We ran DFT-r2SCAN on rhombohedral SrSc2HfO6 [R3] (remark: without LO-TO splitting) and found that its maximum zone-center phonon frequency (no LO-TO splitting) is 683 1/cm.
We ran DFT-r2SCAN on tetragonal YScCu2O2Te2 [P4mm] (remark: without LO-TO splitting) and found that its maximum zone-center phonon frequency (no LO-TO splitting) is 504 1/cm.
When triclinic Li2Ca2BrCl5 [P1] is calculated with DFT-PBEsol (remark: without LO-TO splitting), the maximum zone-center phonon frequency (no LO-TO splitting) is 290 1/cm.
We ran DFT (LDA) on orthorhombic ZnBiI [Cmcm] (remark: without LO-TO splitting) and found that its maximum zone-center phonon frequency (no LO-TO splitting) is 199 1/cm.
We ran DFT-r2SCAN on rhombohedral Sr2LaTaO6 [R-3] (on the lattice of Ca2LaTaO6) (remark: without LO-TO splitting) and found that its maximum zone-center phonon frequency (no LO-TO splitting) is 827 1/cm.
We ran DFT-PBEsol on cubic YAg4Al [F-43m] (remark: without LO-TO splitting) and found that its maximum zone-center phonon frequency (no LO-TO splitting) is 270 1/cm.
When orthorhombic Ti4PdAg [Cmmm] is calculated with EAM (force field) (remark: doubtful: it relaxed to a cell whose proportions differ from the given one's by over 8%; without LO-TO splitting), the maximum zone-center phonon frequency (no LO-TO splitting) is 272 1/cm.
Experimentally, unstrained CuAlO2 (delafossite 3R, R-3m) has a highest zone-centre phonon of 773 cm⁻¹ (powder, 300 K, Raman spectroscopy). When 2H delafossite CuAlO2 (+1.6% biaxial strain in the (10-10) plane, other dimensions held) is calculated with DFT-PBEsol (remark: without LO-TO splitting), the maximum zone-center phonon frequency (no LO-TO splitting) is 807 1/cm.
We ran DFT-PBEsol on Al4CN2O [I-42m] (at 3 GPa) (remark: without LO-TO splitting) and found that its maximum zone-center phonon frequency (no LO-TO splitting) is 833 1/cm.
We ran rVV10 on tetragonal K2Bi2O2SSe [P4mm] (remark: without LO-TO splitting) and found that its maximum zone-center phonon frequency (no LO-TO splitting) is 393 1/cm.
When tetragonal Ca2LaNbO6 [I4/m] is calculated with DFT-PBEsol (remark: without LO-TO splitting), the maximum zone-center phonon frequency (no LO-TO splitting) is 799 1/cm.
In experiments on unstrained Cu2ZnSnSe4 (I-4), the highest zone-centre phonon is 236 cm⁻¹ (powder, Raman). We ran DFT-r2SCAN on kesterite Cu2ZnSnSe4 (-2% biaxial strain in the (001) plane) (remark: without LO-TO splitting) and found that its maximum zone-center phonon frequency (no LO-TO splitting) is 232 1/cm.
We ran SevenNet-0 (machine-learned potential) on trigonal Pb2SnSe2Te [P-3m1] (+1.5% biaxial strain in the (10-10) plane) (remark: without LO-TO splitting) and found that its maximum zone-center phonon frequency (no LO-TO splitting) is 138 1/cm.
We ran DFT-r2SCAN on Ni2CuGa [P4/mmm] (remark: without LO-TO splitting) and found that its maximum zone-center phonon frequency (no LO-TO splitting) is 277 1/cm.
When orthorhombic Mg4NiRh [Cmmm] is calculated with DFT (LDA) (remark: without LO-TO splitting), the maximum zone-center phonon frequency (no LO-TO splitting) is 323 1/cm.
When tetragonal InGa3Sb4 [P-4m2] is calculated with PBEsol+D3(BJ) (remark: without LO-TO splitting), the maximum zone-center phonon frequency (no LO-TO splitting) is 223 1/cm.
We ran DFT-PBEsol on rhombohedral InGa2AlO6 [R-3] (+0.75% biaxial strain in the (0001) plane) (remark: without LO-TO splitting) and found that its maximum zone-center phonon frequency (no LO-TO splitting) is 663 1/cm.
When PdSnSb [F-43m] is calculated with DFT-PBEsol (remark: without LO-TO splitting), the maximum zone-center phonon frequency (no LO-TO splitting) is 130 1/cm.
When Ga6P5Sb [P3m1] is calculated with PET-OMat-S (machine-learned potential) (remark: without LO-TO splitting), the maximum zone-center phonon frequency (no LO-TO splitting) is 362 1/cm.
We ran DFT-PBEsol on orthorhombic KH2SI [Pmma] (remark: without LO-TO splitting) and found that its maximum zone-center phonon frequency (no LO-TO splitting) is 2378 1/cm.
When monoclinic ScInAl2N4 [C2/m] is calculated with PET-OMat-S (machine-learned potential) (remark: without LO-TO splitting), the maximum zone-center phonon frequency (no LO-TO splitting) is 630 1/cm.
When tetragonal BaAg2S2 [I4/mmm] is calculated with PET-OMAD-S (machine-learned potential) (remark: without LO-TO splitting), the maximum zone-center phonon frequency (no LO-TO splitting) is 262 1/cm.
We ran DFT-r2SCAN on rhombohedral MgCdZn2Te4 [R3m] (remark: without LO-TO splitting) and found that its maximum zone-center phonon frequency (no LO-TO splitting) is 274 1/cm.
We ran PET-OMat-S (machine-learned potential) on tetragonal NaTbO2 [I41/amd] (-0.5% biaxial strain in the (001) plane) (remark: without LO-TO splitting) and found that its maximum zone-center phonon frequency (no LO-TO splitting) is 404 1/cm.
We ran DFT-PBEsol on cubic Pd2NiSn [Fm-3m] (remark: without LO-TO splitting) and found that its maximum zone-center phonon frequency (no LO-TO splitting) is 194 1/cm.
When orthorhombic ZnAs (at 4 GPa) is calculated with DFT-r2SCAN (remark: without LO-TO splitting), the maximum zone-center phonon frequency (no LO-TO splitting) is 270 1/cm.
We ran DFT-HSE06 on monoclinic NbW3Al4 [Pm] (remark: without LO-TO splitting) and found that its maximum zone-center phonon frequency (no LO-TO splitting) is 355 1/cm.
We ran DFT-HSE06 on trigonal YHf2N3 [P-3m1] (+2% uniaxial strain along [0001]) (remark: without LO-TO splitting) and found that its maximum zone-center phonon frequency (no LO-TO splitting) is 516 1/cm.
We ran DFT-HSE06 on orthorhombic Li3SbSe2Te2 [Cmm2] (remark: without LO-TO splitting) and found that its maximum zone-center phonon frequency (no LO-TO splitting) is 348 1/cm.
When tetragonal HfPdCuGe2 [I-4m2] is calculated with SevenNet-l3i5 (machine-learned potential) (remark: without LO-TO splitting), the maximum zone-center phonon frequency (no LO-TO splitting) is 325 1/cm.
When cubic HfZr3O [Pm-3m] is calculated with PET-OMAD-S (machine-learned potential) (remark: without LO-TO splitting), the maximum zone-center phonon frequency (no LO-TO splitting) is 450 1/cm.
When tetragonal NbWMo2 [P4/mmm] is calculated with MACE-MPA-0 (machine-learned potential) (remark: without LO-TO splitting), the maximum zone-center phonon frequency (no LO-TO splitting) is 258 1/cm.